Computed values

At the r2SCAN+U level, NaV2O5 (Pmmn, orthorhombic) shows a volume per atom of 12.2 Å3/atom. Measurements on NaV2O5 (Pmmn) find a volume of 12.25 Å³/atom (295 K, diffraction).
According to DFT-r2SCAN, MnBe6Al2 (Imm2, orthorhombic) has a heat of formation of -0.14 eV per atom.
At the r2SCAN+U level, rutile-type VF2 shows a ρ of 3.94 g/cm^3 and a ΔE vs. competing phases of -142 meV/atom. In experiments on it, the density is 3960 kg/m³ (tetragonal).
According to r2SCAN+U+rVV10, BiNi3O6 (P212121, orthorhombic) has a heat of formation of -1.04 eV per atom.
At the DFT-r2SCAN level, Li4InO2 (Immm, orthorhombic) shows a heat of formation of -1.60 eV per atom.
According to DFT-r2SCAN, the (01-12) surface of Nb3V2Mn7 (R3m) has a surface energy γ of 2.33 J/m².
According to DFT-r2SCAN, NiTa2N4 (P2/c, monoclinic) (treated as non-magnetic) has a theoretical smallest direct gap of 0.73 eV.
According to G0W0 from r2SCAN, ordered AgIn0.5Ga0.5Se2 (I-4, tetragonal) has a theoretical minimum direct gap minus fundamental gap from G0W0, excluding exciton binding of 0.00 eV.